DFT results

TaWC in C2/m, #12, -2.4% equibiaxial strain in (001) by DFT (PBE) → cell volume per atom 13 A^3/atom
TiVO4 in Cmmm by DFT (PBEsol) → cell volume per atom 10 A^3/atom
CrNiAs in P$\bar{6}$2m, #189, -2.4% equibiaxial strain in (0001) by DFT (PBEsol) → cell volume per atom 12 A^3/atom [measured: unstrained CrNiAs (P-62m): volume = 13.09 Å³/atom (diffraction)]
ordered LiCl$_{0.5}$Br$_{0.5}$ in Amm2, #38 by PET-OMAD-S (machine-learned potential) → cell volume per atom 20 A^3/atom